[r2SCAN meta-GGA] Gd3SiON3H2 (Cmc21, No. 36): rigidity modulus = 53 GPa, modulus of elasticity = 137 GPa
[HSE06 hybrid DFT] MgLi2SiTe4 (I-42m, No. 121): calculated E_g (direct) = 2.31 eV, bandgap calculated with spin–orbit coupling (SOC) = 2.02 eV
[r2SCAN meta-GGA] La4Ga2O9 (P21/c): K_0 = 116 GPa
[r2SCAN meta-GGA] Cu4BaO4 (100) (P4/nbm, No. 125): ΔE_O* (r2SCAN) = 2.31 eV, adsorption energy of OOH calculated with the r²SCAN functional = 3.56 eV, ΔE(O*) − ΔE(OOH*) computed with r2SCAN = -1.25 eV
[HSE06 hybrid DFT] Zr2ZnCdN4 (P3m1, No. 156): formation energy per atom = -0.9 eV/atom
[r2SCAN+rVV10] CdHg4Te5 (I-4, No. 82): calculated E_gap = 0.0 eV; vs observed: CdHg4Te5 (alloy, F-43m): band gap 0.15 eV (295 K, standard empirical value)
[r2SCAN+rVV10] GaTlSe2 (I4/mcm, No. 140): formation energy per atom = -0.7 eV/atom
[DD-r2SCANH with spin-orbit coupling] Zn3CdO4 (Cm, No. 8): E_g^dir − E_g (DD-r2SCANH) = 0.00 eV